{"formula": "La2MgSiO6", "sg": "R-3", "xc": "r²SCAN", "theoretical least direct gap [eV]": 4.63}
{"formula": "Th3Sb4", "sg": "I-43d", "xc": "r²SCAN", "theoretical least direct gap [eV]": 0.48}
{"formula": "Ge7As7P24", "sg": "P-1", "xc": "HSE", "theoretical least direct gap [eV]": 0.69, "theoretical band gap with spin-orbit coupling [eV]": 0.66}
{"formula": "monoclinic thallium barium oxide (Tl2BaO4)", "sg": "P21/m, no. 11", "xc": "r2SCANh", "theoretical least direct gap [eV]": 2.03, "density [g/cm³]": 8.51, "energy above competing phases [meV/atom]": 30}
{"formula": "Cd3Te2S", "sg": "Cmc21", "xc": "HSE", "theoretical least direct gap [eV]": 1.70}
{"formula": "cubic yttrium bismuth oxide (Y5Bi3O12)", "sg": "I213, no. 199", "xc": "r²SCAN", "theoretical least direct gap [eV]": 3.36}
{"formula": "tetragonal ordered Cd0.5Zn0.5Cl2", "sg": "P-42m, no. 111", "xc": "HSE06+D3", "theoretical least direct gap [eV]": 4.86, "density [g/cm³]": 3.38, "energy above competing phases [meV/atom]": 44}
{"formula": "orthorhombic calcium cadmium arsenide (Ca2CdAs2)", "sg": "Pnma, no. 62", "xc": "HSE", "theoretical least direct gap [eV]": 1.44, "density [g/cm³]": 4.41, "energy above competing phases [meV/atom]": -44, "measured": "Ca2CdAs2 (Cmc21): band gap 1.0 eV (UV/vis absorption)"}
{"formula": "orthorhombic iron vanadium fluoride (FeVF4)", "sg": "Cmmm, no. 65", "xc": "r2SCAN+U", "theoretical least direct gap [eV]": 2.28}
{"formula": "LiSH", "sg": "P4/nmm", "xc": "HSE", "theoretical least direct gap [eV]": 3.94}
{"formula": "rhombohedral ThOBr2", "sg": "R3m, no. 160", "xc": "HSE", "theoretical least direct gap [eV]": 4.17}
{"formula": "triclinic LiPtO5As", "sg": "P-1, no. 2", "xc": "HSE", "theoretical least direct gap [eV]": 1.87}
{"formula": "La3Sc5O12", "sg": "Ia-3d", "xc": "HSE", "theoretical least direct gap [eV]": 5.23, "theoretical band gap with spin-orbit coupling [eV]": 5.22, "density [g/cm³]": 4.88, "energy above competing phases [meV/atom]": 70}
{"formula": "rhombohedral palladium oxide (PdO2)", "sg": "R-3m, no. 166", "xc": "HSE", "theoretical least direct gap [eV]": 3.29, "theoretical band gap with spin-orbit coupling [eV]": 2.90}
{"formula": "tetragonal magnesium zinc fluoride (Mg2ZnF6)", "sg": "P42/mnm, no. 136", "xc": "HSE", "theoretical least direct gap [eV]": 8.27}
{"formula": "AlSiSe", "sg": "R-3m", "xc": "HSE", "theoretical least direct gap [eV]": 2.43}
{"formula": "rhombohedral MgGe4Te5", "sg": "R-3m, no. 166", "xc": "HSE", "theoretical least direct gap [eV]": 0.75}
{"formula": "monoclinic BiSbTe3", "sg": "P2/m, no. 10", "xc": "HSE", "theoretical least direct gap [eV]": 0.64}
{"formula": "MgCd3Sb2As6", "sg": "P1", "xc": "HSE", "theoretical least direct gap [eV]": 1.03}
{"formula": "tetragonal tungsten oxide (WO3)", "sg": "P-421c, no. 114", "case": "spin-unpolarized", "xc": "r²SCAN", "theoretical least direct gap [eV]": 1.95, "measured": "WO3 (P21/c): smallest direct gap 3.5 eV (direct optical gap, photoelectrochemical)"}
{"formula": "hexagonal ordered In2Ga1.5Al1.5O6N", "sg": "P-6m2, no. 187", "xc": "HSE", "theoretical least direct gap [eV]": 2.67, "theoretical band gap with spin-orbit coupling [eV]": 2.66}
{"formula": "orthorhombic magnesium tantalum nitride (Mg2TaN3)", "sg": "Cmc21, no. 36", "xc": "PBE0", "theoretical least direct gap [eV]": 5.14, "theoretical band gap with spin-orbit coupling [eV]": 4.94, "density [g/cm³]": 5.71, "energy above competing phases [meV/atom]": 59}
{"formula": "Cs4TlPb2BiO6", "sg": "R3m", "xc": "HSE", "theoretical least direct gap [eV]": 2.18, "theoretical band gap with spin-orbit coupling [eV]": 1.69, "density [g/cm³]": 6.16, "energy above competing phases [meV/atom]": 0}
{"formula": "rhombohedral ordered GeTe0.5Se0.5", "sg": "R3m, no. 160", "xc": "HSE", "theoretical least direct gap [eV]": 0.90}
{"formula": "trigonal Ca3Si2O4C3N6", "sg": "P-31m, no. 162", "xc": "PBE0", "theoretical least direct gap [eV]": 5.51, "density [g/cm³]": 2.33, "energy above competing phases [meV/atom]": 85}
{"formula": "Tl2AgGa3Al4S12", "sg": "P1", "xc": "HSE", "theoretical least direct gap [eV]": 2.93}
{"formula": "YAlO3", "sg": "Pnma", "xc": "HSE", "theoretical least direct gap [eV]": 7.36}
{"formula": "tetragonal Sr4As2O", "sg": "I4/mmm, no. 139", "xc": "r2SCANh", "theoretical least direct gap [eV]": 2.08, "theoretical band gap with spin-orbit coupling [eV]": 1.94, "density [g/cm³]": 4.47, "energy above competing phases [meV/atom]": -44}
{"formula": "hexagonal Nb3Ag2S5F", "sg": "P63cm, no. 185", "xc": "HSE", "theoretical least direct gap [eV]": 1.56, "theoretical band gap with spin-orbit coupling [eV]": 0.67}
{"formula": "Ta5Nb3O12", "sg": "P321", "xc": "HSE", "theoretical least direct gap [eV]": 0.66, "theoretical band gap with spin-orbit coupling [eV]": 0.50, "density [g/cm³]": 10.11, "energy above competing phases [meV/atom]": 213}
{"formula": "A-type La2O3", "xc": "HSE", "theoretical least direct gap [eV]": 5.42, "measured": "La2O3 (C-form, Ia-3): optical gap 5.6 eV (film, onset of strong absorption, UV absorption edge)"}
{"formula": "rhombohedral BaZr4P6O24", "sg": "R-3, no. 148", "xc": "HSE", "theoretical least direct gap [eV]": 6.46}